Compound, Symmetry, Case, measured, Method, Remark, Result
Cs2F6KTi, Fm-3m, -0.75% equibiaxial strain in (111), unstrained Cs2F6KTi (Fm-3m): volume 18.93 Å³/atom (diffraction), DFT (PBEsol), -, atomic volume 18.4 Å^3/atom
AlTi6W5, Immm, under uniaxial strain of +1.5% in the [100] direction, -, DFT (PBEsol), -, atomic volume 15.7 Å^3/atom
PbGe2Cl6, C2/m, "-3% uniaxial strain along [100], other dimensions held", -, r2SCAN+rVV10, -, hole effective mass (harmonic mean over directions) 1.998 mₑ
Na2NiO2, Immm, -1.5% equibiaxial strain in (100), -, HSEsol, -, calculated band gap Eg 3.39 eV
RbMnVF6, P312, -, -, EV93, -, net spin moment 0.78 Bohr magnetons per atom
CdPb3SSe3, P4mm, +1% equibiaxial strain in (001), -, DFT (PBEsol), -, elastic strain energy 2.094 meV atom⁻¹; avg. in-plane stress (+ = tension) 1.372 GPa
AgAu3Sn, C2/c, -, -, BEEF-vdW, -, atomic volume 20.0 Å^3/atom
HfS8TiZr2, C2, -, -, r2SCAN meta-GGA, -, calculated band gap Eg 0.81 eV
Lu6P2SbAs3, Cm, -, -, PET-OMat-S (machine-learned potential), -, enthalpy of formation -1.41 eV per atom
CaRb2Se4Sn2, C2/m, -, -, HSE06 hybrid DFT, -, CBM effective mass 0.32 mₑ
AgAlTe2, Pna21, -, -, DFT (PBEsol), doubtful, mean electronic dielectric constant ε∞ 8.821; long-wavelength index of refraction (isotropic average) 2.970
GeSe2, P3121, -, -, MS2, -, CBM effective mass 0.48 mₑ
CoCr, R-3m, -, -, RPA@r2SCAN, -, energy difference ΔE with respect to the P4/mmm phase 88.73 meV atom⁻¹
CCl3F3Sn, C2/m, -, -, HSE06+D3, doubtful, hole effective mass (harmonic mean over directions) 3.918 mₑ
F6MnTi, P-1, -1% equibiaxial strain in (010), -, PET-OMat-S (machine-learned potential), -, elastic strain energy 0.422 meV atom⁻¹; avg. in-plane stress (+ = tension) -0.468 GPa
BeHg2S5Zn2, C2221, -, -, r2SCAN meta-GGA, -, CBM effective mass 0.18 mₑ